Calculated properties

With r²SCAN+rVV10, we obtain for stishovite (SiO2) [P42/mnm] a theoretical band gap of 6.4 eV. Measurements on it find an optical gap of 8.75 eV (single crystal, 290 K, optical absorption threshold).
Calculations on Ag2In [P63/mmc] with DFT-LDA yield a N(E) within ~0.2 eV of E_F of 0.247 states/eV per atom.
With DFT (PBEsol), we obtain for AlGaInP3 [P3m1] ((0001) in-plane biaxial strain of +1%) (remark: without LO-TO splitting) a top zone-centre optical mode of 427 cm⁻¹.
Calculations on ordered Y3Sc0.5Ga0.5N4 [R-3m] with DFT (r2SCAN) yield a mass per unit volume of 5.805 g/cc, a mean nearest-neighbour (NN) spacing of 2.372 Å, a unit-cell parameter a of 3.391 Å, a c-axis length of 65.50 Å and an avg. NN distance at the Ga site (6 neighbors) of 2.271 Å.
Calculations on CoFe2V [P4/mmm] with DFT (PBEsol) (remark: doubtful) yield a unit-cell parameter a of 2.863 Å, a c-axis length of 5.438 Å, a mass per unit volume of 8.252 g/cc, a mean nearest-neighbour (NN) spacing of 2.437 Å, a shortest Co–neighbor distance in the first coordination shell of 2.441 Å and a maximum first-shell bond length around cobalt of 2.863 Å.
With DFT (PBE), we obtain for YTaO4 (yttrium tantalate) [Pbcn] a harmonic mean of the directional hole effective masses of 3.163 m₀.
Calculations on Li3Ag [Fm-3m] (+2.4% biaxial strain in the (001) plane) with MACE-MPA-0 (machine-learned potential) yield a volume of 17 Å3/atom.
With MACE-MPA-0 (machine-learned potential), we obtain for ordered Mg0.8Zn0.2S [C2/m] a G_H of 45.52 GPa, an E_VRH of 112.9 GPa, a VRH Poisson's ratio of 0.241, a polycrystalline P-wave velocity of 6.595 km s⁻¹, a transverse sound velocity v_t of the polycrystalline aggregate of 3.855 km s⁻¹ and a Debye temperature from elastic constants of 490.2 K.
With DFT (PBE), we obtain for Hf4CoCu [C2/m] (-1.5% uniaxial strain along [010]) a net spin moment of 0.1 μ_B/atom.
With optB86b-vdW, we obtain for δ-B2H8Mg ((100) in-plane biaxial strain of -1%) (remark: doubtful) a harmonic mean of the directional hole effective masses of 2.035 m₀.
With r²SCAN+D3(BJ)-ATM, we obtain for La2YAl3O9 [P-3m1] (+0.8% uniaxial strain along [11-20]) a volume of 11 Å3/atom.
With r²SCAN+SOC, we obtain for ordered Ta0.5Nb0.5Al3 [C2/m] a theoretical band gap of 0.0 eV.